Calculated properties

1. tetragonal CsO2 (I4/mmm): PBEsol theoretical energy band gap 0.0 eV
2. titanium nitride (TiN), (001)-plane biaxial strain: +3%, cell clamped out of plane: LDA DOS near EF (about ±0.2 eV) 0.422 states/eV per atom, ⟨vF⟩ 7.033 10⁵ m/s, ΔE vs. the undeformed cell 38.68 meV per atom, average in-plane stress (σxx + σyy)/2 (tensile > 0) 20.58 GPa
3. Sn₂OF₅ (C2/m): PBEsol (remark: doubtful) orientationally averaged effective hole mass (harmonic average) 1.764 m0
4. Si₃CSn₂ (P3m1), biaxially strained by +1.5% in the (0001) plane: r2SCAN (remark: doubtful: the average over energy may be far from the value at the Fermi level itself, and can even change the other way) DOS near EF (about ±0.2 eV) 0.079 states/eV per atom
5. Ga₄AlPAs₄ (R3m), biaxially strained by -2% in the (0001) plane: PBEsol volume 22 Å³ per atom
6. potassium lanthanum ruthenium oxide (KLaRu₂O₆) (P4/mmm), [110], [001] shear strain component = +2.4%: AM05 (remark: doubtful) maximum spin magnetic moment on a single atom 0.001 Bohr magnetons
7. barium strontium titanium oxide (BaSrTi₂O₆) (Fm3̄m), biaxially strained by +0.5% in the (110) plane: PBE theoretical energy band gap 1.7 eV; vs lab value: BaSrTi2O6 (alloy, Pm-3m): band gap 3.46 eV (film, optical absorption edge)
8. TiCoAl₂ intermetallic (P4/mmm): EAM (force field) (remark: without LO-TO splitting) highest optical phonon frequency at Γ 317 cm-1
9. SrCd2P2 (P-3m1): PBEsol (remark: without LO-TO splitting) highest optical phonon frequency at Γ 257 cm-1
10. manganese platinum telluride (MnPtTe₂) (Imm2), biaxially strained by +1.2% in the (001) plane: PBEsol DOS near EF (about ±0.2 eV) 0.607 states/eV per atom, spin polarisation of the electronic states near the Fermi level -11.28 %, maximum spin magnetic moment on a single atom 3.471 Bohr magnetons, ΔE vs. the undeformed cell 1.865 meV per atom, average in-plane stress (σxx + σyy)/2 (tensile > 0) 1.268 GPa
11. Sn₄SSe₂Te (Pmm2), biaxially strained by +2% in the (001) plane: PET-MAD-S 1.6 (machine-learned potential) ΔE vs. the undeformed cell 5.292 meV per atom, average in-plane stress (σxx + σyy)/2 (tensile > 0) 1.431 GPa
12. 1T-HfS2 (P-3m1), +2.25% shear strain between [1-100] and [11-20]: optB88-vdW (remark: without LO-TO splitting) highest optical phonon frequency at Γ 327 cm-1; vs lab value: unstrained HfS2 (1T, P-3m1): highest zone-centre phonon 337.4 cm⁻¹ (single crystal, 300 K, Raman scattering)
13. CoFe intermetallic (R3̄m), uniaxial strain ∥ [0001]: -1.5%: PBEsol a 2.503 Å, c 11.90 Å, density ρ 8.857 g/cc, mean NN distance 2.454 Å, minimum distance from Co to its nearest neighbors 2.454 Å, longest Co bond length in the first coordination shell 2.503 Å; vs lab value: unstrained CoFe (phase not stated): density 8031 kg/m³
14. magnesium zinc oxide (Mg₅ZnO₆) (P3̄m1): HSE03 theoretical direct gap Eg,dir 5.049 eV
15. Fe₃Co₂Pt intermetallic (P3̄m1), [112̄0], [0001] shear strain component = +2.25%: PBEsol mean NN distance 2.425 Å, minimum distance from Co to its nearest neighbors 2.388 Å, longest Co bond length in the first coordination shell 3.037 Å
16. SrZrFe₄ intermetallic (F4̄3m), P = 16 GPa: r2SCAN DOS at EF 1.003 states/eV per atom, spin polarisation of the electronic states near the Fermi level -62.31 %, maximum spin magnetic moment on a single atom 2.316 Bohr magnetons
17. nickel tungsten oxide (NiWO₄) (Cmmm), ferromagnetic (110) planes stacked antiferromagnetically: rev-vdW-DF2 volume 11 Å³ per atom; vs lab value: NiWO4 (P2/c): volume 10.65 Å³/atom (diffraction)
18. SrTi₂B₂O₇ (R32): r2SCAN+rVV10 magnetic moment per atom 0.2 μB/atom
19. SnWO5 (Pmc21), -2% uniaxial strain along [001]: r2SCAN (remark: doubtful: two programs disagree under PBEsol) orientationally averaged effective hole mass (harmonic average) 4.367 m0
20. Zr2Ni (I4/mcm), -1.2% biaxial strain in the (001) plane: LDA volume 17 Å³ per atom; vs lab value: unstrained Zr2Ni (I4/mcm): volume 18.32 Å³/atom (diffraction)
21. beta-Co: PBE+rVV10L bulk modulus 222 GPa; vs lab value: bulk modulus 182 GPa (300 K)
22. Mn₂Ni₄TlGa intermetallic (R3̄m): PBEsol density ρ 10.13 g/cc, mean NN distance 2.441 Å, a 4.122 Å, c 20.68 Å, mean distance d_avg of the 14 nearest atoms from the Tl site 2.772 Å
23. rutile (TiO₂): AM05 lowest optical-branch frequency at the BZ center (negative for an imaginary mode) -53.72 cm-1
24. tantalum tungsten nitride (Ta₃W₃N₄) (P4mm): optB88-vdW DOS near EF (about ±0.2 eV) 0.300 states/eV per atom
25. scandium gallium aluminum nitride (ScGaAl₂N₄) (P4̄2m): GW (G0W0@PBE) theoretical direct gap Eg,dir 4.602 eV
26. WMoS4 (P-6m2), -2% biaxial strain in the (0001) plane: PET-OMat-S+D3(BJ) (machine-learned potential) ΔE vs. the undeformed cell 12.44 meV per atom, average in-plane stress (σxx + σyy)/2 (tensile > 0) -5.781 GPa
27. Zn₆S₃SeTe₂ (P3m1), biaxially strained by -1.6% in the (0001) plane: Stillinger-Weber (force field) volume 23 Å³ per atom
28. zirconium platinum sulfide (ZrPtS₄) (P2/m), -4.5% [010] uniaxial strain, lateral dimensions fixed: PBE+D3(BJ) theoretical direct gap Eg,dir 0.618 eV
29. titanium tungsten oxide (TiWO₅) (Amm2): PBEsol a 3.760 Å, unit-cell edge length b 3.801 Å, c 12.67 Å, density ρ 5.715 g/cc, mean NN distance 1.884 Å, minimum distance from W to its nearest neighbors 1.815 Å
30. L12 La3In (Pm-3m): r2SCAN+D3(BJ) DOS near EF (about ±0.2 eV) 1.371 states/eV per atom, ⟨vF⟩ 2.985 10⁵ m/s
31. NbWS4 (P-6m2), +1% biaxial strain in the (0001) plane, other dimensions held: PBE+D3(BJ) (remark: without LO-TO splitting) highest optical phonon frequency at Γ 411 cm-1
32. Ba4Co2In2O9 (Fmmm): PBE+U magnetic moment per atom 0.0 μB/atom